DFT results

Ca₂P [#166] by PET-MAD-S 1.6 (machine-learned potential) -> V/N 34.8 Å^3/atom
LaBiFe₂O₆ [#146], Co_Fe (site 1 of 2), site fraction 1/6 by RPBE (remark: doubtful: it includes the strain energy of another functional's geometry) -> substitutional energy 1.43 eV
Ga2AlPAs2 [P3m1], Sn substituting for As (next to 4 Ga), 1 in 8 by DFT (PBE) -> substitutional energy 1.60 eV
hcp Mg(0001) slab [#194], slab thickness = 10.3 Å by DFT-LDA -> workfunction 3.89 eV [experiment: work function 3.84 eV (hcp, (0001) face)]
IrCoAl₂ [#123], Ga_Al, 25% Ga doping by DFT (PBEsol) -> spin polarisation of the electronic states near the Fermi level 9.73 %, net μ_spin per cell 0.416 μ_B, largest on-site spin moment 0.260 μ_B
LaBiOSe₂(101) slab [#129], slab thickness = 7.9 Å by PBE+D3(BJ) -> surface formation energy 0.80 J m-2
CuH₂(100) slab [#136], slab thickness = 12.5 Å by DFT-LDA -> near-Fermi-level density of states (DOS, window half-width ≈ 0.2 eV) 0.144 states/eV per atom
B2 NiAl, Ga_Al, 6.25% Ga doping by DFT (PBEsol) -> near-Fermi-level density of states (DOS, window half-width ≈ 0.4 eV) 0.450 states/eV per atom